Simulation summary

Cu3Au-type MnNi3 was studied in MACE-MPA-0 (machine-learned potential), where its formation energy equals -0.13 eV/atom.

Within PET-OMAD-S (machine-learned potential), Nb5Ru (space group C2/m) is found to have an atomic volume of 16.8 Å3/atom.

VWO4 (space group Pmn21) (2 + 2 superlattice) was studied in GGA-PBEsol, where its D(E) averaged from about 0.4 eV below to about 0.4 eV above EF equals 0.460 states/eV per atom, its spin polarisation near the Fermi level equals 33.41 % and its largest atomic spin magnetic moment equals 1.148 μ_B.

Rb2SrCaAsP (space group Pm) (2 + 2 superlattice) was studied in GGA-PBEsol, where its Debye temperature from elastic constants equals 176.9 K.

Within rev-vdW-DF2, ZrHfSi2 (space group Pmn21) (remark: doubtful: it includes the strain energy of another functional's geometry) is found to have a formation energy of -0.88 eV/atom.

Pb2CdSnSe4 (space group P2/m) was studied in r²SCAN, where its atomic volume equals 27.2 Å3/atom.

Within r2SCAN50, Ba2H2O2BrCl (space group P3m1) (1 + 1 superlattice) is found to have a theoretical band gap of 8.55 eV.

Within PET-OMat-S (machine-learned potential), Ti4GaCuZn6 (space group P2/c) (2 + 2 superlattice) is found to have a formation energy of -0.22 eV/atom.

CoVS3 (space group P21/m) was studied in optPBE-vdW, where its D(E) averaged from about 0.4 eV below to about 0.4 eV above EF equals 0.589 states/eV per atom.

Within PET-OMat-S (machine-learned potential), TiCoB3 (space group Cmcm) is found to have an atomic volume of 8.3 Å3/atom.

Mg2SnGeO6 (space group C2/m) (1/1 superlattice) was studied in GGA-PBEsol (remark: doubtful), where its hole conductivity effective mass (directional harmonic mean) equals 1.956 m_e.

α-VIr was studied in HSE, where its theoretical band gap equals 0.00 eV.

Within GGA-PBEsol, Y6Ru4ZnCd (space group P4/mmm) (2/2 superlattice) (remark: doubtful: differences from other cells or methods may come from unequal k-meshes, smearings or other settings) is found to have a D(E) averaged from about 0.4 eV below to about 0.4 eV above EF of 0.626 states/eV per atom.

SiGeS4 (space group P-3m1) (1/1 superlattice) was studied in DFT-LDA, where its conduction-band effective mass equals 0.40 m_e.

chalcopyrite CuInSe2 (space group I-42d) was studied in r2SCAN+D3(BJ) (remark: doubtful: it includes the strain energy of another functional's geometry), where its formation energy equals -0.54 eV/atom. Measurements on CuInSe2 (I-42d) find a formation enthalpy of -200 kJ/mol.

Within LDA (VWN), Sc4InGaS2 (space group P-6m2) (1/1 superlattice) is found to have a D(E) averaged from about 0.4 eV below to about 0.4 eV above EF of 0.580 states/eV per atom.

Co2PtAl3 (space group P4/mmm) was studied in SevenNet-0 (machine-learned potential) (remark: doubtful: it relaxed to a cell whose proportions differ from the given one's by over 8%), where its bulk modulus equals 179 GPa.

Within HSE06+D3, a two-dimensional crystal of ZrSeHI (remark: doubtful) is found to have an electron affinity χ of 2.34 eV.

Within r2SCAN+rVV10, cubic antiperovskite Sr3SiO (space group Pm-3m) is found to have an atomic volume of 25.2 Å3/atom. Measurements on Sr3SiO (Pnma) find a volume of 25.54 Å³/atom (diffraction).

K6OSeS (space group P3m1) (1 + 1 superlattice) was studied in mBJ, where its conduction-band effective mass equals 0.45 m_e.

Within r²SCAN, Mg2ZnCdSSe3 (space group Cm) (1/1 superlattice) is found to have a formation energy of -1.16 eV/atom.

Within rev-vdW-DF2, MnS2 (space group P63/mmc) is found to have a total magnetic moment per atom of 0.34 Bohr magnetons per atom.

ZnCN2 (zinc cyanamide) (space group R-3m) was studied in BEEF-vdW, where its median energy of optical excitations equals 6.586 eV.

Within BLYP, alpha-silver aluminate (remark: doubtful: it includes the strain energy of another functional's geometry) is found to have a formation energy of -2.16 eV/atom.